[PBEsol] NaCl-type LaSb, -1% biaxial strain in the (001) plane: ⟨vF⟩ = 5.158 10⁵ m/s, E_strained − E_unstrained = 3.697 meV atom⁻¹, mean in-plane stress (negative in compression) = -1.660 GPa
[LDA] Zr6NiTe2 [P-62m]: V/N = 20.2 Å³/atom
[PBEsol] InAlPSb [R3m]: V/N = 27.0 Å³/atom
[PET-OMAD-S (machine-learned potential)] Ca6PAsCl6 [P4/mmm]: lowest ω_opt(Γ) (< 0 if imaginary) = 61.06 cm-1
[r²SCAN] Cd2ZnSe3 [I-4m2]: GH = 19.04 GPa, isotropic Young's modulus in the Voigt–Reuss–Hill (VRH) scheme = 51.29 GPa, C11 = 86.52 GPa, C12 = 31.12 GPa, C13 = 48.59 GPa
[HSEsol] MnPBr [Pca21], spins alternating (001) planes: maximum local spin moment = 3.692 μ_B
[PBE+D3(BJ)] Na2ClBr [R-3m], +1% biaxial strain in the (10-10) plane: V/N = 24.1 Å³/atom
[PBEsol] CrF2 [P21/c], +1.5% uniaxial strain along [100] (remark: doubtful): reciprocal of the direction-averaged inverse hole effective mass = 5.563 m_0
[PBE] layered LiCoO2: GH = 88.73 GPa, isotropic Young's modulus in the Voigt–Reuss–Hill (VRH) scheme = 221.3 GPa, C11 = 338.2 GPa, C12 = 99.70 GPa, C13 = 65.70 GPa [measured: shear modulus = 80 GPa (pulse-echo ultrasound), Young's modulus = 198 GPa (pulse-echo ultrasound)]
[rev-vdW-DF2] SnSSe [P-3m1]: DOS at the Fermi level = 0.607 states/eV per atom
[HSE06] CdMgSn2O6 [R3]: theoretical electronic band gap = 3.17 eV
[revPBE+D3(BJ)] KNaMgF4 [I4mm], -1.2% biaxial strain in the (001) plane (remark: doubtful): reciprocal of the direction-averaged inverse hole effective mass = 4.034 m_0
[AM05] C14 HfAl2 (remark: doubtful: the average over energy may be far from the value at the Fermi level itself, and can even change the other way): mean density of states in a window of roughly ±0.4 eV centred on EF = 0.361 states/eV per atom
[RPBE] GaAs, +0.75% biaxial strain in the (001) plane: V/N = 24.9 Å³/atom [measured: unstrained GaAs (F-43m): volume = 22.59 Å³/atom (diffraction)]
[PBE] VCoSi [F-43m]: heat of formation = -0.55 eV atom⁻¹
[r²SCAN] layered LiMoO2 [R-3m]: lattice parameter along the a axis = 2.773 Å, cell parameter along the c axis = 16.06 Å, volumetric mass density = 6.282 g cm⁻³, mean NN distance = 2.070 Å [measured: a = 2.866, c = 15.474 Å (neutron powder diffraction)]
[HSE06@PBE] InGaAl2O6 [R3], at 7.5 GPa: theoretical electronic band gap = 5.25 eV
[PBEsol] TiO2 [Fd-3m], -2.25% biaxial strain in the (110) plane: electron band mass = 0.92 m_0 [measured: unstrained TiO2 (anatase, I41/amd): electron mass = 1 m_e (approximate)]
[r²SCAN] AlIn2GaAs4 [P-42m], +1.6% uniaxial strain along [001], other dimensions held: reciprocal of the direction-averaged inverse hole effective mass = 0.105 m_0, E_strained − E_unstrained = 1.949 meV atom⁻¹, uniaxial tensile stress (negative in compression) = 1.569 GPa
[PET-OMat-S (machine-learned potential)] Cd5SeTe4 [R3m], -3.6% biaxial strain in the (0001) plane: E_strained − E_unstrained = 19.86 meV atom⁻¹, mean in-plane stress (negative in compression) = -2.566 GPa
[PBEsol] Ba2InNbO6 [P4/mmm]: GH = 83.14 GPa, isotropic Young's modulus in the Voigt–Reuss–Hill (VRH) scheme = 210.1 GPa, C11 = 295.7 GPa, C12 = 92.71 GPa, C13 = 82.07 GPa, C33 = 236.2 GPa
[PBE+U] Na3Cr2Co2O8 [Pmmn]: theoretical gap between occupied and unoccupied bands at the sampled k-points (may overestimate the band gap, reported as 0 below 0.1 eV) = 0.00 eV
[PET-OMAD-S (machine-learned potential)] rutile ZnF2 [P42/mnm], +2.4% biaxial strain in the (001) plane, other dimensions held: E_strained − E_unstrained = 8.224 meV atom⁻¹, mean in-plane stress (negative in compression) = 4.365 GPa
[MS2] Pb3Se2Te [P-3m1] (remark: doubtful: it includes the strain energy of another functional's geometry): heat of formation = -0.47 eV atom⁻¹